DFT results

V6Mo [R-3] (+3% biaxial strain in the (0001) plane) was studied in DFT (LDA), where its density of states within about 0.2 eV of the Fermi level equals 1.500 states/eV per atom. Within MS0, La1 Ni2 P2 [No. 139] (at a pressure of 7.5 GPa) (remark: doubtful: the cell isn't fully relaxed) is found to have a density of states within about 0.2 eV of the Fermi level of 0.345 states/eV per atom. Br1 Cl2 P1 [No. 1] was studied in HSE06+D3(BJ), where its volume equals 31.3 Å³ per atom. Ga1 In1 N5 Sc3 [No. 44] was studied in DFT-HSE06, where its calculated smallest direct gap equals 2.298 eV. Cu1 Ta4 [No. 69] was studied in EAM (force field) (remark: doubtful: it relaxed to a cell whose proportions differ from the given one's by over 8%), where its volume equals 17.1 Å³ per atom. L12 Ni3Pd was studied in DFT-HSE06, where its net magnetic moment equals 0.73 μB per atom. Experimentally, Ni0.75Pd0.25 (alloy, Fm-3m) has a saturation moment per atom of 0.59 μB. Within DFT-HSE06, CGe5 [P3m1] (remark: doubtful: the k-mesh, or the interpolation on it, may be too coarse) is found to have a density of states within about 0.2 eV of the Fermi level of 0.071 states/eV per atom. Within GLLB-SC, Br1 Cl1 I1 Li3 [No. 9] is found to have a calculated band gap of 7.61 eV.